Calculated properties

Compound & Symmetry & System & Theory & Result & experimental value \\
\hline
NaLuF$_4$ & P4/mmm & - & HSE & calculated least direct gap 9.07 eV & - \\
BaAg$_2$Al$_2$ & I4/mmm & - & GGA-PBE & states at Fermi level 0.55 per eV per atom & - \\
10^18.5 cm⁻³ N-doped Cu$_2$O from growth at 600 °C and anion share 1 & - & - & r²SCAN & log10 of the compensating charge per cm³ 13.69 & - \\
DyPtSn & P$\bar{6}$2m & - & r²SCAN & density 12.25 g/cm³; energy above competing phases -153 meV/atom; states at Fermi level 0.28 per eV per atom & - \\
H-LaBO$_3$ & - & - & r²SCAN+rVV10 & formation energy -3.37 eV per atom & - \\
VNi(001) & P4/mmm & no spin & GGA-PBE & surface energy 2.67 J/m² & - \\
Cl|Si3|H at −2.1% strain with 20×10¹² holes per cm² & - & - & r²SCAN & Stark shift of the gap 16 meV & - \\
CrO$_3$ & Ama2 & neutral missing O atom (v$_\text{O}$) & r²SCAN+U & change of the net moment by a vacancy 2 μB & - \\
TiTa3B4 & Amm2 & - & r²SCAN & formation energy -0.91 eV per atom & - \\
half-Heusler TbNiSb & - & - & r²SCAN & density 8.87 g/cm³; energy above competing phases -72 meV/atom & - \\
Ba$_2$OsH$_6$ & Fm$\bar{3}$m & - & HSE06 with spin-orbit coupling & band gap with spin-orbit coupling in HSE06 2.82 eV; split-off energy of the valence edge in HSE06 0.493 eV; spin splitting at the valence edge in HSE06 0.000 meV; Rashba coefficient of the valence edge in HSE06 0.00 eV Å; spin splitting at the conduction edge in HSE06 0.000 meV; Rashba coefficient of the conduction edge in HSE06 0.00 eV Å & - \\
K$_3$VMo$_3$O$_{13}$·2H$_2$O & C2/m & - & r²SCAN & formation energy -2.00 eV per atom & - \\
NaN$_3$ & R$\bar{3}$m & - & r²SCAN+rVV10 & formation energy -0.17 eV per atom & formation enthalpy = 21.71 kJ/mol (298.15 K, evaluated thermochemical data) \\
CsPd$_2$Si$_2$ & I4/mmm & - & GGA-PBE & net magnetic moment 0.00 μB per atom & - \\
HfAsTe(011) & Immm & - & r²SCAN+rVV10 & work function 4.99 eV & - \\
BaInSiH & R$\bar{3}$m & - & r²SCAN+rVV10 & net magnetic moment 0.00 μB per atom & - \\